Simulation summary

Task: estimate the PBEsol result for BaNdN (P4/nmm).
Answer: mean atomic volume 27.8 Å³/atom

Task: estimate the PBEsol result for Ir$_{2}$CoCuAl$_{4}$ (C222).
Answer: mean atomic volume 13.1 Å³/atom

As measured, unstrained YC2 (I4/mmm) has a volume of 13.95 Å³/atom (diffraction).
Task: estimate the r2SCAN result for tetragonal yttrium dicarbide (uniaxial strain ∥ [110]: +1%).
Answer: mean atomic volume 14.0 Å³/atom

Q: What does HSE06 give for Zr$_{2}$PdSi$_{2}$ (C2/m)?
A: The mean atomic volume is 16.9 Å³/atom.